First-principles data

Compound & Space group & System & Theory & Remark & Work function [eV] & measured \\
\hline
HfGa2 & #65 & (100) face, film thickness 7.9 Å & r2SCAN meta-GGA & - & 4.3 & - \\
Heusler HfPd2Sn & - & (110) face, film thickness 4.6 Å & r2SCAN meta-GGA & - & 4.2 & - \\
1T-PdSe2 & #164 & (11-20) face, film thickness 9.4 Å & r2SCAN meta-GGA & - & 5.0 & PdSe2 (puckered pentagonal layered, Pbca): work function 4.88 eV (film, 20 layers, Kelvin probe force microscopy) \\
YGeS & #139 & (100) face, film thickness 7.5 Å & vdW-DF3-opt2 & - & 4.9 & - \\
Sc2AlN3 & - & thin (100)-oriented layer, around 11 Å thick, {211} surface in the parent cubic setting & EV93 & - & 3.3 & - \\
ZrAuGa & #62 & (110) face, film thickness 6.9 Å & HSEsol+SOC & - & 4.2 & - \\
Y5RuAg4 & - & thin (101)-oriented layer, ~10 Å thick, indexed on the ordered crystal's axes & rev-vdW-DF2 & - & 3.6 & - \\
MgCu5 & C2/m & (100) surface, 11.6 Å film & r2SCAN+rVV10 & - & 4.4 & - \\
Zr5VRu4 & #123 & (110) face, film thickness 9.1 Å & DFT (PBEsol) & doubtful & 4.2 & - \\
Cs2TaBr6 & #225 & (110) face, film thickness 11.3 Å & rev-vdW-DF2 & - & 4.0 & - \\
NbFe2In & #225 & (110) face, film thickness 4.3 Å & HSE06 hybrid DFT & doubtful: this k-mesh is coarse for a metal & 4.5 & - \\
Mg4AlSn & #123 & (101) face, film thickness 11.6 Å & HSE06 hybrid DFT & - & 3.7 & - \\